Simulation summary

HfTiAg (I4mm) by MACE-MPA-0 (machine-learned potential) → cell volume per atom 19.0 Å³/atom
Ru3Ni2Cu (P4mm), -2.25% biaxial strain in the (001) plane by PET-OMAD-S (machine-learned potential) → cell volume per atom 12.0 Å³/atom
CsRbSn2O3 (R-3m) by r2SCAN → cell volume per atom 25.1 Å³/atom
NiAg4Al5 (P3m1) by PET-OMat-S (machine-learned potential) → cell volume per atom 16.1 Å³/atom
NaFeP (P4/nmm), at 4.5 GPa by vdW-DF-cx → cell volume per atom 14.9 Å³/atom
CeV2 (P6/mmm) by HSE06 → cell volume per atom 18.7 Å³/atom
Ru3Ir4 (I4/mmm) by PBEsol → cell volume per atom 13.8 Å³/atom
CdZr3O (Cmcm) by HSE06 → cell volume per atom 18.1 Å³/atom
In (Im-3m) by WC → cell volume per atom 25.8 Å³/atom; vs expt.: In (I4/mmm): volume = 26.02 Å³/atom (diffraction)
Ba3La6CoCu2 (P-31m), P-31m order with 67% unlike pairs by r2SCAN → cell volume per atom 39.0 Å³/atom
PbSi5Ge6 (P3m1) by BEEF-vdW → cell volume per atom 23.7 Å³/atom
Cs3NbO4 (Imm2), -1.5% biaxial strain in the (001) plane by vdW-DF → cell volume per atom 27.0 Å³/atom